DFT results

formula  symmetry  method  atomic volume [A^3/atom]  expt.
P3SY4  No. 221  DFT (LDA)  21.0  -
L10 FeNi  No. 123  revPBE  11.6  volume 11.49 Å³/atom (diffraction)